Calculated properties

r²SCAN predicts that NaBCl<sub>4</sub> (No. 121) has a volume of 23.4 Å³/atom.
r²SCAN predicts that OsAsTe (P21/c) has a volume of 20.1 Å³/atom.
PBE predicts that Rb<sub>2</sub>SnAs<sub>2</sub> (No. 72) has a volume of 38.0 Å³/atom. In experiments on Rb2SnAs2 (Ibam), the volume is 36.15 Å³/atom (diffraction).
r²SCAN predicts that La<sub>4</sub>Si<sub>3</sub> (No. 220) has a volume of 29.1 Å³/atom.
r²SCAN gives Ti2BeAlB (Amm2) a volume of 12.2 Å³/atom.
r²SCAN+rVV10 predicts that CeMg2Si2-type BaPd<sub>2</sub>As<sub>2</sub> has a volume of 21.8 Å³/atom.
r²SCAN+D4 predicts that TaNbO<sub>3</sub>Cl<sub>4</sub> (No. 1) has a volume of 22.1 Å³/atom.
r²SCAN predicts that LaBeBO4 (I-4) has a volume of 10.8 Å³/atom.
r²SCAN gives Sc<sub>2</sub>Ti<sub>2</sub>O<sub>7</sub> (No. 12) a volume of 12.3 Å³/atom.
r²SCAN+rVV10 gives Au<sub>3</sub>Tl<sub>3</sub>As<sub>2</sub> (No. 166) a volume of 25.1 Å³/atom.
r²SCAN gives NaMnZnGe<sub>2</sub> (No. 129) a volume of 18.9 Å³/atom.
r²SCAN+rVV10 gives Cs2BaHg2F4 (C2/m) a volume of 27.5 Å³/atom.